{"compound": "CdS", "space_group": "P63/mmc", "measured": "CdS (F-43m): volume 24.81 Å³/atom (diffraction)", "method": "r2SCAN+rVV10", "average volume per atom [Å³ per atom]": 20.2}